Crystal & Symmetry & System & Functional & Remark & Result & experiment \\
\hline
NbRu$_4$TaTi$_2$ & No. 123 & - & r²SCAN+rVV10 & doubtful: it includes the strain energy of another functional's geometry & formation energy per atom -0.5 eV/atom & - \\
SiGe7 & P3m1 & -1.5% uniaxial strain along [0001] & DFT (LDA) & - & ΔE vs. the undeformed cell 2.465 meV/atom; uniaxial stress σ (positive in tension) -2.369 GPa & - \\
TaTe$_2$V & No. 166 & - & SevenNet-l3i5 (machine-learned potential) & doubtful: it relaxed to a cell whose proportions differ from the given one's by over 8% & bulk elastic modulus 98 GPa & - \\
C$_5$Ge$_3$Si$_5$Sn$_3$ & No. 156 & - & rev-vdW-DF2 & - & lattice constant a 3.373 Å; length of lattice vector c 26.67 Å; calculated density 4.895 g/cm^3; mean nearest-neighbor separation 2.085 Å; minimum first-shell distance around C 1.854 Å; longest center-to-vertex distance in the C coordination polyhedron 2.214 Å & - \\
vacancy-ordered double perovskite Br$_6$Rb$_2$Sn & No. 225 & at 4 GPa & DFT-PBEsol & doubtful & mean electronic dielectric constant ε$_∞$ 4.457; mean long-wavelength refractive index 2.111 & - \\
Nb$_3$P$_4$Ta & No. 5 & -1.5% biaxial strain in the (001) plane & DFT-PBEsol & - & volume per atom 15 Å³ per atom & - \\
Ge$_5$Si & No. 164 & -2% biaxial strain in the (0001) plane & GFN1-xTB (tight binding) & - & volume per atom 23 Å³ per atom & - \\
AsGe$_2$V & - & 2D sheet & DFT-PBE & - & density of electronic states g(E) within roughly 0.2 eV on either side of the Fermi level 0.440 states/eV per atom & - \\
Mg$_2$N$_2$Sr & No. 99 & - & SevenNet-l3i5 (machine-learned potential) & - & elastic modulus C$_{44}$ 1.96 GPa; Hill-averaged Poisson ratio 0.366 & - \\
B$_6$Ba & No. 221 & -1.2% biaxial strain in the (110) plane & PBE+D3(BJ) & - & ΔE vs. the undeformed cell 3.655 meV/atom; ⟨σ$_∥$⟩ (tension positive) -4.546 GPa & - \\
Cd8SSe7 & Pm & +3% shear strain between [100] and [010] & DFT (LDA) & - & directionally averaged hole effective mass (harmonic mean) 0.160 m0; ΔE vs. the undeformed cell 1.113 meV/atom; shear component of the stress tensor 0.440 GPa & - \\
NbCoAl2 & I-4m2 & - & DFT-PBEsol & - & formation energy per atom -0.2 eV/atom & - \\
CCrMo$_3$N$_3$ & No. 6 & - & DFT-PBEsol & - & volume per atom 9 Å³ per atom & - \\
MoS$_4$Se$_2$Ti$_2$ & - & 2D sheet & hybrid DFT (HSE06) & doubtful & E$_{vac}$ − E$_{VBM}$ 6.4 eV & - \\
Ga$_2$Pd$_2$Sm & No. 139 & -2.4% uniaxial strain along [100] & DFT-PBE & - & volume per atom 19 Å³ per atom & unstrained Ga2Pd2Sm (I4/mmm): volume 18.52 Å³/atom (298 K, diffraction) \\
CsNbWO6 & Imma & +3% biaxial strain in the (100) plane & PET-OMat-S (machine-learned potential) & - & ΔE vs. the undeformed cell 22.50 meV/atom; ⟨σ$_∥$⟩ (tension positive) 7.125 GPa & - \\